Q: What does r²SCAN give for BaCd2 (P6/mmm) (remark: doubtful: it relaxed to a cell whose proportions differ from the given one's by over 8%; without LO-TO splitting)?
A: The highest phonon wavenumber at q = 0 (without LO–TO splitting) is 109 cm⁻¹.

Q: What does PET-MAD-S 1.6 (machine-learned potential) give for Tl2Au4SbBi (Fmmm, orthorhombic) (remark: without LO-TO splitting)?
A: The highest phonon wavenumber at q = 0 (without LO–TO splitting) is 107 cm⁻¹.

Q: What does rVV10 give for Sn2WS5Se (P3m1) (remark: without LO-TO splitting)?
A: The highest phonon wavenumber at q = 0 (without LO–TO splitting) is 345 cm⁻¹.

Task: estimate the GGA-PBEsol result for InK3Br4 (I4/mmm, tetragonal) (biaxially strained by +2.4% in the (001) plane) (remark: without LO-TO splitting).
Answer: highest phonon wavenumber at q = 0 (without LO–TO splitting) 125 cm⁻¹

Q: What does r2SCAN+D3(BJ) give for B2Cl3I3 (Pm, monoclinic) (pressurized to 4.5 GPa) (remark: without LO-TO splitting)?
A: The highest phonon wavenumber at q = 0 (without LO–TO splitting) is 916 cm⁻¹.

Task: estimate the PET-OMat-S (machine-learned potential) result for HgNiBa2 (R3m, rhombohedral) (remark: without LO-TO splitting).
Answer: highest phonon wavenumber at q = 0 (without LO–TO splitting) 130 cm⁻¹

Q: What does r2SCAN+D3(BJ) give for WNbSSe3 (P3m1, trigonal) (biaxially strained by -0.8% in the (0001) plane) (remark: without LO-TO splitting)?
A: The highest phonon wavenumber at q = 0 (without LO–TO splitting) is 393 cm⁻¹.

Q: What does GGA-PBEsol give for CaTaNO2 (P4mm) (remark: without LO-TO splitting)?
A: The highest phonon wavenumber at q = 0 (without LO–TO splitting) is 773 cm⁻¹.

Q: What does r2SCAN+rVV10 give for Sc4Te3 (R-3m, rhombohedral) (at the lattice parameters of Sc4Se3) (remark: without LO-TO splitting)?
A: The highest phonon wavenumber at q = 0 (without LO–TO splitting) is 321 cm⁻¹.

Q: What does GGA-PBEsol give for potassium niobate (KNbO3) (R-3, rhombohedral) (remark: without LO-TO splitting)?
A: The highest phonon wavenumber at q = 0 (without LO–TO splitting) is 772 cm⁻¹.
When KNbO3 (orthorhombic perovskite, Amm2) is measured, the highest zone-centre phonon is 600 cm⁻¹ (ceramic, 300 K, Raman).

Q: What does r²SCAN give for Pd2Nb3 (I4/mmm, tetragonal) (remark: without LO-TO splitting)?
A: The highest phonon wavenumber at q = 0 (without LO–TO splitting) is 235 cm⁻¹.

Q: What does GGA-PBEsol give for GaAl3Fe2 (C2, monoclinic) (biaxially strained by +0.5% in the (001) plane) (remark: without LO-TO splitting)?
A: The highest phonon wavenumber at q = 0 (without LO–TO splitting) is 483 cm⁻¹.

Task: estimate the HISS result for WIr2Cu (I4/mmm) (remark: without LO-TO splitting).
Answer: highest phonon wavenumber at q = 0 (without LO–TO splitting) 234 cm⁻¹

Task: estimate the GGA-PBEsol result for MgHg4Se4Te (I-4m2) (+3.6% biaxial strain in the (001) plane) (remark: without LO-TO splitting).
Answer: highest phonon wavenumber at q = 0 (without LO–TO splitting) 267 cm⁻¹

Task: estimate the r²SCAN result for Mg2Hg2ZnS5 (R3m) (-0.75% biaxial strain in the (11-20) plane) (remark: without LO-TO splitting).
Answer: highest phonon wavenumber at q = 0 (without LO–TO splitting) 398 cm⁻¹

Q: What does rVV10 give for CuC2N3 (Cmcm) (+1% biaxial strain in the (010) plane) (remark: doubtful: it relaxed to a cell whose proportions differ from the given one's by over 8%; without LO-TO splitting)?
A: The highest phonon wavenumber at q = 0 (without LO–TO splitting) is 2361 cm⁻¹.
When unstrained CuC2N3 (Cmcm) is measured, the highest zone-centre phonon is 2294 cm⁻¹ (powder, Raman and infrared spectroscopy).